DFT results

compound; space group; case; method; remark; result; experiment
trigonal WNbCN; P3m1, No. 156; -; DFT (PBE); -; electronic DOS in a window of about ±0.4 eV centered on the Fermi energy 0.264 states/eV per atom; -
rhombohedral ordered Ge0.375Si0.625; R3m, No. 160; neutral Si antisite on the Ge site (site 1 of 3), 32-site supercell, μ_Ge at the Ge-rich limit; DFT (PBEsol); doubtful; energy of formation -0.09 eV; -
NaBiS2; Fdd2; -; PET-MAD-S 1.6 (machine-learned potential); -; formation energy -0.89 eV/atom; -
trigonal Al3ScO6; P-3m1, No. 164; -; DFT (PBE); -; average volume per atom 10.0 Å3/atom; -
trigonal Zn2SrSb2(11-20) surface; P-3m1, No. 164; t_film = 9.0 Å; DFT (r2SCAN); -; conduction band minimum below the vacuum level 2.92 eV; -
Sn3Si5; Pm; -; DFT (PBEsol); doubtful: it includes the strain energy of another functional's geometry; formation energy 0.14 eV/atom; -
cubic CoNaRb2F6; Fm-3m, No. 225; -; revPBE; -; net magnetic moment μ 0.40 μB per atom; -
monoclinic ordered Zr0.5Ti0.5O2; C2/m, No. 12; -; DFT (PBE); -; minimum atomic pair distance r_min 1.938 Å; -
rhombohedral GaInS3; R32, No. 155; -; DFT (PBE); -; frequency of the lowest Γ-point optical mode (negative values denote imaginary frequencies) 59.87 cm-1; -
HfNb8N9; Imm2; close pair; DFT (r2SCAN); -; energy of the pair relative to the two isolated defects 0.071 eV; -
trigonal Al2NP(11-20) surface; P3m1, No. 156; t_film = 3.5 Å; DFT (LDA); -; computed direct gap Eg,dir 2.697 eV; -
ThCr2Si2-type Rh2BaAs2; -; P at the As position, site fraction 1/10; PET-OMat-S (machine-learned potential); -; substitutional energy -0.44 eV; -
Nb2Se3; P21/m; (010) surface, 6.9 Å film; r2SCAN+D3(BJ)-ATM; -; computed energy gap 0.00 eV; bulk Nb2Se3 (P21/m): band gap 0 eV (a metal, no gap)
tetragonal Ni9Fe2Mn; P4/mmm, No. 123; Au at the Ni position (site 2 of 4), Au doping level: 5.56%; DFT (PBE); -; "electronic DOS in a window of about ±0.4 eV centered on the Fermi energy 0.722 states/eV per atom; spin polarisation in the vicinity of the Fermi level -44.32 %; cell spin magnetic moment 29.33 Bohr magnetons; largest single-site spin moment (m_max) 3.343 Bohr magnetons"; -
fcc copper(111) surface; -; t_film = 10.3 Å; DFT (PBEsol); -; "avg. NN distance rNN 2.513 Å; separation of the film's two opposite outermost atomic planes 8.198 Å; minimum atomic pair distance r_min 2.511 Å"; -
orthorhombic SiCO4(110) surface; C222_1, No. 20; t_film = 13.3 Å; HSE06@PBE; -; VBM depth below vacuum 10.06 eV; -
monoclinic Ni3Pt(001) surface; C2/c, No. 15; t_film = 3.7 Å; DFT (PBE); -; net magnetic moment μ 0.68 μB per atom; -
tetragonal InSc2Y2N5(110) surface; I4/mmm, No. 139; t_film = 4.8 Å; DFT (PBE); -; conduction band minimum below the vacuum level 2.29 eV; -
yavapaiite-type BaGeP2O8; C2/m, No. 12; -; vdW-DF-cx; -; "computed max. energy gap near EF 4.358 eV; computed electronic gap between occupied and empty levels 4.358 eV"; -
trigonal VGaC2(11-20) surface; P3m1, No. 156; t_film = 6.7 Å; DFT (PBE); doubtful: it includes the strain energy of another functional's geometry; surface energy γ 1.04 J m-2; -
L10 NiFe; P4/mmm; (101) surface, 16.5 Å film; DFT (PBE); -; vacuum work function 4.87 eV; -
Pb2SnBr2I4; P3m1; Cl substituting for Br (next to 3 Pb), 1 in 8; PET-OMat-S+D3(BJ) (machine-learned potential); -; substitutional energy -0.32 eV; -
tetragonal ordered Si0.5Ge0.25Sn0.25; P-4m2, No. 115; neutral Si vacancy defect, +2% biaxial strain in the (001) plane, 32-atom supercell; optB86b-vdW; -; computed electronic gap between occupied and empty levels 0.000 eV; -
rhombohedral AgAu; R-3m, No. 166; -; DFT (PBE); -; average volume per atom 18.0 Å3/atom; -